Simulation summary

## SbSeI (Pmn21)
r2SCAN+rVV10 results
lowest zone-centre optical mode frequency: 26 cm⁻¹
max. Gamma-point phonon frequency (incl. LO/TO splitting): 186 cm⁻¹

## Sn₄In₃P₃S₄ (P1, No. 1)
r2SCAN+rVV10 results
lowest zone-centre optical mode frequency: 17 cm⁻¹
max. Gamma-point phonon frequency (incl. LO/TO splitting): 345 cm⁻¹

## Na2Ca3Al2F14 (I213)
r2SCAN+rVV10 results
lowest zone-centre optical mode frequency: 87 cm⁻¹
max. Gamma-point phonon frequency (incl. LO/TO splitting): 691 cm⁻¹

## TlF (thallium fluoride) (P4/nmm, No. 129)
r2SCAN+rVV10 results
lowest zone-centre optical mode frequency: 38 cm⁻¹
max. Gamma-point phonon frequency (incl. LO/TO splitting): 346 cm⁻¹
lowest principal value of static ε_r: 10.26

## KPF6 (R-3)
r2SCAN+rVV10 results
lowest zone-centre optical mode frequency: 74 cm⁻¹
max. Gamma-point phonon frequency (incl. LO/TO splitting): 914 cm⁻¹

## CdMgSi₂As₄ (I4̄, No. 82)
r2SCAN+rVV10 results
lowest zone-centre optical mode frequency: 63 cm⁻¹
max. Gamma-point phonon frequency (incl. LO/TO splitting): 412 cm⁻¹

## LiAlF₄ (lithium tetrafluoroaluminate) (I4̄, No. 82)
r2SCAN+rVV10 results
lowest zone-centre optical mode frequency: 33 cm⁻¹
max. Gamma-point phonon frequency (incl. LO/TO splitting): 850 cm⁻¹

## BiCl₂F (Pnma, No. 62)
r2SCAN+rVV10 results
lowest zone-centre optical mode frequency: 35 cm⁻¹
max. Gamma-point phonon frequency (incl. LO/TO splitting): 471 cm⁻¹

## SnP₂S₆ (C2, No. 5)
r2SCAN+rVV10 results
lowest zone-centre optical mode frequency: 12 cm⁻¹
max. Gamma-point phonon frequency (incl. LO/TO splitting): 613 cm⁻¹

## AuNa₂Sb (Cmcm, No. 63)
r2SCAN+rVV10 results
lowest zone-centre optical mode frequency: 42 cm⁻¹
max. Gamma-point phonon frequency (incl. LO/TO splitting): 211 cm⁻¹
average frequency ω_avg of the polar lattice vibrations: 100 cm⁻¹

## matlockite (PbClF) (P4/nmm)
r2SCAN+rVV10 results
lowest zone-centre optical mode frequency: 48 cm⁻¹
max. Gamma-point phonon frequency (incl. LO/TO splitting): 359 cm⁻¹
lowest principal value of static ε_r: 22.79

## RhReAs2Te2 (Pc)
r2SCAN+rVV10 results
lowest zone-centre optical mode frequency: 93 cm⁻¹
max. Gamma-point phonon frequency (incl. LO/TO splitting): 307 cm⁻¹

## Sn₂Tc₅ReAs₁₂ (Fmm2, No. 42)
r2SCAN+rVV10 results
lowest zone-centre optical mode frequency: 82 cm⁻¹
max. Gamma-point phonon frequency (incl. LO/TO splitting): 322 cm⁻¹

## GeI₂ (germanium diiodide) (P6₃mc, No. 186)
r2SCAN+rVV10 results
lowest zone-centre optical mode frequency: 17 cm⁻¹
max. Gamma-point phonon frequency (incl. LO/TO splitting): 189 cm⁻¹
average frequency ω_avg of the polar lattice vibrations: 62 cm⁻¹

## layered LiCoO2 (R-3m)
r2SCAN results
lowest zone-centre optical mode frequency: 248 cm⁻¹
maximum phonon frequency ω_max at the Gamma point (no NAC): 609 cm⁻¹
experiment: highest zone-centre phonon 594 cm⁻¹ (powder, Raman mapping)

## PbBe₂P₂O₈ (P2₁/c, No. 14)
r2SCAN+rVV10 results
lowest zone-centre optical mode frequency: 53 cm⁻¹
max. Gamma-point phonon frequency (incl. LO/TO splitting): 1220 cm⁻¹

## SrGe₂Se₃ (P3̄m1, No. 164)
r2SCAN+rVV10 results
lowest zone-centre optical mode frequency: -71 cm⁻¹
max. Gamma-point phonon frequency (incl. LO/TO splitting): 208 cm⁻¹

## K3AgSe2 (R-3c)
r2SCAN+rVV10 results
lowest zone-centre optical mode frequency: 50 cm⁻¹
max. Gamma-point phonon frequency (incl. LO/TO splitting): 266 cm⁻¹

## As4Te3S3 (Pc)
r2SCAN+rVV10 results
lowest zone-centre optical mode frequency: 23 cm⁻¹
max. Gamma-point phonon frequency (incl. LO/TO splitting): 368 cm⁻¹

## CuLuS₂ (P2₁/c, No. 14)
r2SCAN+rVV10 results
lowest zone-centre optical mode frequency: 67 cm⁻¹
max. Gamma-point phonon frequency (incl. LO/TO splitting): 345 cm⁻¹

## BiAgK₂Cl₆ (R3, No. 146)
r2SCAN+rVV10 results
lowest zone-centre optical mode frequency: 41 cm⁻¹
max. Gamma-point phonon frequency (incl. LO/TO splitting): 272 cm⁻¹

## ScCuS₂ (Pnma, No. 62)
r2SCAN+rVV10 results
lowest zone-centre optical mode frequency: 54 cm⁻¹
max. Gamma-point phonon frequency (incl. LO/TO splitting): 404 cm⁻¹

## beta-GaSe (P63/mmc)
r2SCAN+rVV10 results
lowest zone-centre optical mode frequency: 18 cm⁻¹
max. Gamma-point phonon frequency (incl. LO/TO splitting): 310 cm⁻¹

## chalcopyrite InAlAs2 (I-42d)
r2SCAN+rVV10 results
lowest zone-centre optical mode frequency: 66 cm⁻¹
max. Gamma-point phonon frequency (incl. LO/TO splitting): 376 cm⁻¹

## AuGa4 (Ccce)
r2SCAN results
lowest zone-centre optical mode frequency: 38 cm⁻¹
maximum phonon frequency ω_max at the Gamma point (no NAC): 196 cm⁻¹

## ZnLiNaCl₄ (Pna2₁, No. 33)
r2SCAN+rVV10 results
lowest zone-centre optical mode frequency: 28 cm⁻¹
max. Gamma-point phonon frequency (incl. LO/TO splitting): 420 cm⁻¹
average frequency ω_avg of the polar lattice vibrations: 166 cm⁻¹

## ordered Sn₀.₅Ge₀.₅Te (R3m, No. 160)
r2SCAN+rVV10 results
lowest zone-centre optical mode frequency: 58 cm⁻¹
max. Gamma-point phonon frequency (incl. LO/TO splitting): 161 cm⁻¹

## LuOBr (lutetium oxybromide) (P4/nmm, No. 129)
r2SCAN+rVV10 results
lowest zone-centre optical mode frequency: 65 cm⁻¹
max. Gamma-point phonon frequency (incl. LO/TO splitting): 599 cm⁻¹
lowest principal value of static ε_r: 5.58

## Cu₃NbSe₄ (copper niobium selenide) (I4̄2m, No. 121)
r2SCAN+rVV10 results
lowest zone-centre optical mode frequency: 48 cm⁻¹
max. Gamma-point phonon frequency (incl. LO/TO splitting): 308 cm⁻¹

## CsSbB₆O₁₂ (R3, No. 146)
r2SCAN+rVV10 results
lowest zone-centre optical mode frequency: 76 cm⁻¹
max. Gamma-point phonon frequency (incl. LO/TO splitting): 1519 cm⁻¹

## Zn₂Li₃NaCl₈ (P1, No. 1)
r2SCAN+rVV10 results
lowest zone-centre optical mode frequency: 49 cm⁻¹
max. Gamma-point phonon frequency (incl. LO/TO splitting): 418 cm⁻¹
average frequency ω_avg of the polar lattice vibrations: 182 cm⁻¹

## Hf₂GeN₂I₄ (Pm, No. 6)
r2SCAN+D4 results
lowest zone-centre optical mode frequency: 17 cm⁻¹
max. Gamma-point phonon frequency (incl. LO/TO splitting): 654 cm⁻¹